gray As (space group R-3m), at 0.5 GPa | r2SCAN+D3(BJ) | density of states within about 0.2 eV of the Fermi energy: 0.067 states/eV per atom
BaAuP (space group P-6m2) | HSE06 | density of states within about 0.2 eV of the Fermi energy: 0.040 states/eV per atom
AuCu3 (space group #139) | PBEsol | density of states within about 0.2 eV of the Fermi energy: 0.287 states/eV per atom | mean Fermi speed: 10.24 10⁵ m/s
AlIn2N2P (space group #156) | TM | density of states within about 0.2 eV of the Fermi energy: 0.106 states/eV per atom
Pd5Pt4 (space group #12) | r2SCAN | density of states within about 0.2 eV of the Fermi energy: 1.808 states/eV per atom
Co (space group Fm-3m), -3% uniaxial strain along [001] | MGGAC | density of states within about 0.2 eV of the Fermi energy: 0.595 states/eV per atom | mean Fermi speed: 5.411 10⁵ m/s | spin polarization near EF: -58.24 % | highest spin moment of any atom: 1.876 Bohr magnetons [experimental value: Co (cubic close-packed (fcc), nanocrystalline, Fm-3m): ordered moment = 1.8 μB (film, 21.6 nm, for Co, 300 K, SQUID magnetometry)]
MgCd8 (space group I4/mmm) | r2SCAN | density of states within about 0.2 eV of the Fermi energy: 0.345 states/eV per atom
WCo2Cu (space group I4/mmm) | TM | density of states within about 0.2 eV of the Fermi energy: 0.551 states/eV per atom | mean Fermi speed: 3.943 10⁵ m/s